Calculated properties

| compound | symmetry | system | measured | method | result |
|---|---|---|---|---|---|
| trigonal GaAl₅N₃As₃ | P3m1, #156 | point defect Ge_As (next to 4 Al), substituted fraction x = 1/12 | - | r2SCAN meta-GGA | lattice constant a 3.536 Å; lattice constant c 17.62 Å; mean distance from the doped site to its 4 nearest neighbours 2.381 Å; change in volume per atom -0.245 % |
| α-titanium | P6₃/mmc, #194 | point defect Mg_Ti, dopant: Mg, 2.78% | - | r2SCAN meta-GGA | lattice constant a 2.937 Å; lattice constant c 4.652 Å; mean distance from the doped site to its 12 nearest neighbours 2.927 Å; change in volume per atom 0.426 % |
| trigonal SnSi₄C₅ | P3m1, #156 | - | - | DFT (PBE) | lattice constant a 3.193 Å; lattice constant c 13.14 Å |
| trigonal Cd₃HgSTe₃ | P3m1, #156 | - | - | DFT (PBEsol) | lattice constant a 4.482 Å; lattice constant c 14.65 Å |
| trigonal AuCuSn₂ | P3̄m1, #164 | - | a = 4.26, c = 5.269 Å (single crystal, X-ray diffraction) | DFT (PBEsol) | lattice constant a 4.232 Å; lattice constant c 5.238 Å; density 10.17 g/cm³; mean distance to the nearest neighbour 2.670 Å; shortest distance between two atoms 2.619 Å |
| cubic CuSrH₃ | Pm3̄m, #221 | - | - | DFT (PBEsol) | lattice constant a 3.706 Å |
| trigonal Ta₂TiC₃ | P3̄m1, #164 | - | - | DFT (PBEsol) | lattice constant a 3.111 Å; lattice constant c 7.597 Å |
| hcp yttrium | - | - | a = 3.67 Å (hcp, 298 K), density 4469 kg/m³, or 4.469 g/cm³ (293 K) | r2SCAN meta-GGA | lattice constant a 3.686 Å; lattice constant c 5.694 Å; density 4.408 g/cm³; mean distance to the nearest neighbour 3.554 Å; shortest distance between two atoms 3.554 Å |
| rock-salt RbF | Fm-3m | - | a = 5.63 Å (NaCl structure, x-ray diffraction), density 3.8665 g/cm³ (NaCl structure) | DFT (PBE) | lattice constant a 5.737 Å; density 3.675 g/cm³; mean distance to the nearest neighbour 2.868 Å; shortest distance between two atoms 2.868 Å |
| pyrochlore La2Ti2O7 | Fd-3m | Sr substituting for La, 1 in 8 | - | DFT (PBE) | lattice constant a 10.49 Å; mean distance from the doped site to its 2 nearest neighbours 2.310 Å; change in volume per atom 0.218 % |
| orthorhombic antimony trisulfide (Sb₂S₃) | Pnma, #62 | - | a = 11.292, b = 3.828, c = 11.205 Å (128 K, diffraction, on the paper's own axes) | PBE+D3(BJ) | lattice constant a 11.15 Å; lattice constant b 3.839 Å; lattice constant c 10.92 Å |
| In2GaSe3 | Cm | - | - | PBE+D3(BJ) | lattice constant a 20.15 Å; lattice constant b 3.949 Å; lattice constant c 9.351 Å; density 5.340 g/cm³; mean distance to the nearest neighbour 2.571 Å; β of the conventional cell 116.3 ° |